Simulation summary

Crystal	Symmetry	Case	experiment	Functional	Remark	Result
tetragonal HfCdZn4	P4/mmm, No. 123	-	-	HSE12	-	calculated band gap 0.00 eV
triclinic Au4Sn2Se3STe2	P1, No. 1	on the lattice of Ag4Sn2Se3STe2	-	DFT (r2SCAN)	-	calculated smallest direct gap 1.083 eV
cubic Cs2HgPbCl6	Fm-3m, No. 225	-	-	DFT (PBEsol)	-	lowest optical phonon at the zone centre (negative if imaginary) -35.97 cm⁻¹
Hf2SnSb3	P-4m2	+0.75% biaxial strain in the (100) plane	-	hybrid DFT (HSE06)	without LO-TO splitting	highest zone-center phonon frequency 197 cm-1
orthorhombic CsRb3Sr2Ca2As4	Fmm2, No. 42	at 0.5 GPa	-	DFT (r2SCAN)	-	lattice constant a 10.54 Å; lattice constant b 10.54 Å; lattice constant c 16.00 Å; density 3.530 g/cm³; mean distance to the nearest neighbour 3.178 Å; shortest distance from Rb to its first shell of neighbours 3.465 Å
chalcopyrite silver aluminum telluride	-	-0.8% biaxial strain in the (110) plane	unstrained AgAlTe2 (I-42d): band gap = 2.3 eV	r2SCAN+D3(BJ)	-	calculated smallest direct gap 1.801 eV
BVO4	I-4	-	-	DFT (r2SCAN)	without LO-TO splitting	highest zone-center phonon frequency 1068 cm-1
Ba4SbTe2I	I4/mmm	-	-	vdW-DF-cx	-	lowest optical phonon at the zone centre (negative if imaginary) 35.74 cm⁻¹
rhombohedral Ga8PAs6Sb	R3m, No. 160	-	-	DFT (r2SCAN)	doubtful: the gap is so narrow that the bands may be crossed or inverted	calculated band gap 0.11 eV
tetragonal Ti2HfZn	I4/mmm, No. 139	-	-	DFT (PBEsol)	-	density of states within about 0.2 eV of the Fermi level 0.854 states/eV per atom; mean Fermi velocity 2.232 10⁵ m/s; shear modulus (Hill average) 51.13 GPa; Young's modulus (Hill average) 133.6 GPa; elastic constant C11 163.4 GPa; elastic constant C12 116.8 GPa
trigonal GaAl2As3	P3m1, No. 156	+2% biaxial strain in the (10-10) plane	-	DFT (PBEsol)	without LO-TO splitting	highest zone-center phonon frequency 355 cm-1
KSrRhF6	P312	+1% biaxial strain in the (11-20) plane	-	RS-DDH	-	calculated smallest direct gap 7.395 eV
tetragonal Ag2CuPSe4	I-4, No. 82	-	-	MS-PBEl	-	mean electron effective mass 0.08 m_e
LiGaSeS	I212121	+0.75% biaxial strain in the (001) plane	-	CHGNet 0.3.0 (machine-learned potential)	without LO-TO splitting	highest zone-center phonon frequency 266 cm-1
monoclinic HfZrTaNbGe2	C2/c, No. 15	-	-	SevenNet-l3i5 (machine-learned potential)	-	formation energy -0.62 eV/atom
tetragonal VNb2Rh3	P4/mmm, No. 123	-	-	DFT (r2SCAN)	without LO-TO splitting	highest zone-center phonon frequency 259 cm-1
tetragonal Ca2RhLiN	P4/mmm, No. 123	-	-	DFT (PBEsol)	-	formation energy -0.48 eV/atom
trigonal Sn3Be3Se4Te2	P3m1, No. 156	-	-	DFT (r2SCAN)	-	volume 28.9 Å³/atom
orthorhombic MnAs2	Pnnm, No. 58	-	-	PET-OMat-S (machine-learned potential)	-	volume 15.8 Å³/atom
wurtzite ZnTe	P63mc	-0.75% biaxial strain in the (10-10) plane	-	r2SCAN+D3(BJ)	-	energy relative to the unstrained cell 0.989 meV/atom; mean in-plane stress, positive in tension -0.757 GPa
rhombohedral VPd3	R-3m, No. 166	-	VPd3 (I4/mmm): volume = 14.34 Å³/atom (diffraction)	DFT (r2SCAN)	-	volume 14.6 Å³/atom
B20 RuGe	-	+2.25% biaxial strain in the (111) plane, other dimensions held	-	DFT (PBEsol)	-	energy relative to the unstrained cell 19.61 meV/atom; mean in-plane stress, positive in tension 9.347 GPa
orthorhombic Mo3Al2GaSb3	Fmm2, No. 42	-	-	hybrid DFT (HSE06)	-	density of states within about 0.4 eV of the Fermi level 0.070 states/eV per atom; energy of mixing from MoAlSb and MoGaSb in the I4mm structure 1.366 meV/atom
Ir6SiGe	I-42m	+2.25% uniaxial strain along [001]	-	DFT (PBEsol)	without LO-TO splitting	highest zone-center phonon frequency 389 cm-1